Simulation summary

crystal & space group & case & theory & remark & result & observed \\
\hline
strontium aluminum niobium oxide (SrAlNbO$_{5}$) & C2/c & tin replacing aluminum, on 1 of 4 sublattice sites & HSE06 & - & computed widest gap near the Fermi level 3.278 eV; computed gap between filled and empty levels 0.742 eV; net spin moment of the cell 1 μB; largest spin moment on one atom 0.133 μB & - \\
braggite PdPt$_{3}$S$_{4}$ & - & neutral antisite palladium on the sulfur sublattice, 32-site supercell & r²SCAN & - & computed widest gap near the Fermi level 0.451 eV; computed gap between filled and empty levels 0.451 eV & - \\
matlockite-type CaHCl & - & - & r²SCAN & - & computed widest gap near the Fermi level 4.252 eV; computed gap between filled and empty levels 4.252 eV & - \\
sodium lithium tantalum sulfide (Na$_{2}$LiTaS$_{4}$) & P$\bar{4}$2m & neutral lithium vacancy, 32-site supercell & vdW-DF-cx & - & computed widest gap near the Fermi level 2.872 eV; computed gap between filled and empty levels 0.000 eV & - \\
In$_{2}$GaP$_{2}$As & I$\bar{4}$m2 & silicon replacing gallium, on 1 of 5 sublattice sites & HSE06 & - & computed widest gap near the Fermi level 1.055 eV; computed gap between filled and empty levels 0.000 eV & - \\
KB$_{3}$H$_{8}$ & Cmcm & gallium replacing boron (4-fold site), on 1 of 12 sublattice sites & r2SCAN50 & - & computed widest gap near the Fermi level 9.581 eV; computed gap between filled and empty levels 9.581 eV & - \\
2H-ScCuO2 & P63/mmc & Re substituting for Sc, 12.5% Re & TASK & - & computed widest gap near the Fermi level 1.280 eV; computed gap between filled and empty levels 0.000 eV & undoped ScCuO2 (3-layer polytype, R-3m): optical gap 3.88 eV (powder, UV-vis absorption spectra) \\
CaTiGeO$_{5}$ & C2/c & vanadium replacing titanium, on 1 of 4 sublattice sites & HSE06 & doubtful & computed widest gap near the Fermi level 3.289 eV & - \\
zinc telluride (ZnTe) & P6$_{4}$22 & zirconium replacing zinc, on 1 of 12 sublattice sites & DD-PBE0 & doubtful: the moment doesn't fit the electron count, so bands are partly filled on this k-mesh & computed widest gap near the Fermi level 0.480 eV; computed gap between filled and empty levels 0.000 eV; net spin moment of the cell 1.5 μB; largest spin moment on one atom 0.839 μB & undoped ZnTe (F-43m): band gap 2.26 eV (bulk) \\
calcium aluminum oxide (Ca$_{4}$Al$_{6}$O$_{13}$) & I$\bar{4}$3m & - & r2SCAN0 & - & computed widest gap near the Fermi level 6.517 eV; computed gap between filled and empty levels 6.517 eV & - \\
Sr$_{2}$Cu$_{2}$SSeF$_{2}$ & P4mm & neutral antisite copper on the selenium sublattice, 32-site supercell & HSE06 & doubtful & computed widest gap near the Fermi level 1.460 eV; net spin moment of the cell 1 μB & - \\
rhombohedral LaGaO3 & R-3c & neutral Ga vacancy, 30-atom cell & r²SCAN & - & computed widest gap near the Fermi level 4.083 eV; computed gap between filled and empty levels 0.000 eV & undoped LaGaO3 (orthorhombic perovskite, Pnma): band gap 4.4 eV \\
PbSn5Te6 & C2/m & Sb substituting for Te (site 1 of 2), 1 in 18 & optPBE-vdW & doubtful: the cells may differ in a second way, such as a distortion that only some of them made, so their differences needn't come from the stated change & computed widest gap near the Fermi level 0.517 eV & - \\
Ga$_{3}$Al$_{3}$P$_{4}$As$_{2}$ & P3m1 & - & HSE06 & - & computed widest gap near the Fermi level 2.113 eV; computed gap between filled and empty levels 2.113 eV & - \\
ordered CdSe$_{0.75}$Te$_{0.25}$ & Pc & bismuth replacing tellurium, on 1 of 4 sublattice sites & LC-ωPBE & doubtful: a hybrid seldom loses a moment, so this one has probably kept a false state from its start & computed widest gap near the Fermi level 1.981 eV; computed gap between filled and empty levels 0.000 eV; net spin moment of the cell 0.000 μB; largest spin moment on one atom 0.000 μB & - \\
Mo2SSeTe2 & P1 & Sb substituting for Se, 1 in 6 & r²SCAN & - & computed widest gap near the Fermi level 0.637 eV; computed gap between filled and empty levels 0.000 eV & - \\
arsenopyrite-type IrN$_{2}$ & - & oxygen replacing nitrogen (site 2 of 2), on 1 of 24 sublattice sites & HSE06 & - & computed widest gap near the Fermi level 0.862 eV; computed gap between filled and empty levels 0.000 eV & - \\
barium aluminum sulfide (BaAl$_{2}$S$_{4}$) & P4/nbm & neutral sulfur vacancy, 28-site supercell & PBE0-1/3 & - & computed widest gap near the Fermi level 4.420 eV; computed gap between filled and empty levels 4.420 eV & undoped BaAl2S4 (cubic, Pa-3): band gap 4.1 eV \\
lithium zinc aluminum oxide (LiZn$_{2}$AlO$_{4}$) & I$\bar{4}$2m & lead replacing aluminum, on 1 of 5 sublattice sites & r2SCAN+rVV10 & - & computed widest gap near the Fermi level 1.332 eV; computed gap between filled and empty levels 0.154 eV & - \\
Bi2ScLaO6 & R3 & - & OFR2 & - & computed widest gap near the Fermi level 3.171 eV; computed gap between filled and empty levels 3.171 eV & - \\
Zn2HfO4 & Imma & - & BEEF-vdW & - & computed widest gap near the Fermi level 2.348 eV; computed gap between filled and empty levels 2.348 eV & - \\
ordered Mg$_{0.5}$Cd$_{0.5}$O & Pmmn & neutral antisite cadmium on the magnesium sublattice, 32-site supercell & r2SCANh & - & computed widest gap near the Fermi level 1.847 eV; computed gap between filled and empty levels 1.847 eV & - \\
rubidium lithium oxide (RbLiO) & Pnma & sulfur replacing oxygen, on 1 of 8 sublattice sites & HSE06 & - & computed widest gap near the Fermi level 3.650 eV; computed gap between filled and empty levels 3.650 eV & - \\
yttrium lutetium oxide (YLuO$_{3}$) & Cm & - & DD-r2SCANH & - & computed widest gap near the Fermi level 6.756 eV; computed gap between filled and empty levels 6.756 eV & - \\